## trigonal ZrSnPt3Se10 in P3m1, no. 156, at 3 GPa
GFN1-xTB (tight binding) results
volume per atom: 19 Å³/atom

## trigonal ordered In0.5Ga0.5S0.5Te0.5 in P-3m1, no. 164
PBEsol+D3 results
lowest zone-centre optic mode frequency (negative when imaginary): 23.21 cm^-1

## hexagonal TaNbCN in P6_3mc, no. 186
MACE-MPA-0 (machine-learned potential) results
second-order elastic constant C44: 128.0 GPa
Hill-averaged Poisson ratio: 0.318
longitudinal wave velocity of the polycrystalline aggregate: 6.728 km/s
transverse elastic wave velocity in the polycrystal: 3.475 km/s
Debye temperature from elastic constants: 521.0 K

## SrPt2Zn3 in P6/mmm, +1.12% shear strain between [11-20] and [1-100]
r2SCAN+SOC results
D(E) averaged from about 0.2 eV below to about 0.2 eV above EF: 0.338 states/eV per atom
energy relative to the unstrained structure: 0.302 meV/atom
shearing stress (τ): 0.464 GPa

## orthorhombic Li2O in Pnma, no. 62
optB88-vdW results
volume per atom: 8 Å³/atom
experiment: Li2O (Fm-3m): volume 8.18 Å³/atom (diffraction)

## rhombohedral In5NP4 in R3m, no. 160, -1.5% uniaxial strain along [0001]
DFT (PBEsol) results
energy relative to the unstrained structure: 1.906 meV/atom
uniaxial tensile stress (negative in compression): -1.713 GPa

## tetragonal HfTiGe in I4/mmm, no. 139
HSE06 hybrid DFT results
E_f: -0.7 eV atom⁻¹

## orthorhombic Li2ZnCl2Br2 in Cmmm, no. 65
HSE06 hybrid DFT results
E_f: -1.5 eV atom⁻¹